H4MgO10Se2Zn (P-1) was studied in MACE-MPA-0 (machine-learned potential), where its B0 equals 49 GPa.
CsF6KSi (F-43m) was studied in PBEsol, where its B0 equals 20 GPa.
Within PET-OMAD-S (machine-learned potential), TaNbN (Cm) is found to have a B0 of 249 GPa.
Ga2InSb3 (Imm2) was studied in PET-MAD-S 1.6 (machine-learned potential), where its B0 equals 45 GPa.
Mo2Ta2W (Fmmm) was studied in EAM (force field), where its B0 equals 244 GPa.
Within PET-MAD-S 1.6 (machine-learned potential), Si2SnGe (P31m) is found to have a B0 of 68 GPa.
zinc blende indium phosphide was studied in SevenNet-0 (machine-learned potential), where its B0 equals 58 GPa. In experiments on it, the bulk modulus is 71 GPa (from measured elastic constants).
Within PET-MAD-S 1.6 (machine-learned potential), BiSbSeTe2 (Cm) is found to have a B0 of 20 GPa.
Within PBE, AlGa3H12 (R-3m) is found to have a B0 of 32 GPa.
HfTa2WO8 (P-1) was studied in PET-OMat-S (machine-learned potential) (remark: doubtful: it relaxed to a cell whose proportions differ from the given one's by over 8%), where its B0 equals 206 GPa.
Within r²SCAN, Sn3Si5 (P-43m) is found to have a B0 of 70 GPa.
scandium tantalate (I41md) was studied in PBEsol, where its B0 equals 216 GPa.
Mg6S4SeTe (P3) was studied in PET-MAD-S 1.6 (machine-learned potential), where its B0 equals 51 GPa.
N3TaW2 (R32) was studied in MACE-MPA-0 (machine-learned potential), where its B0 equals 444 GPa.
CuAu-ordered GaInP2 was studied in PBE, where its B0 equals 67 GPa.
Within PBE+D3(BJ), InScSe3 (P3m1) is found to have a B0 of 37 GPa.